crystal	symmetry	system	lab value	theory	result
CsF₆Pt	R-3m	-1% strain applied along the [1-100] axis	-	r²SCAN	mean density of states in a window of roughly ±0.2 eV centred on EF 1.657 states/eV per atom; uniaxial stress (tension positive) -0.300 GPa
scheelite O₄ScV	-	-2.4% strain applied along the [110] axis	unstrained O4ScV (I41/amd): volume = 11.79 Å³/atom (296 K, diffraction)	PBEsol	volume per atom 10.2 Å^3/atom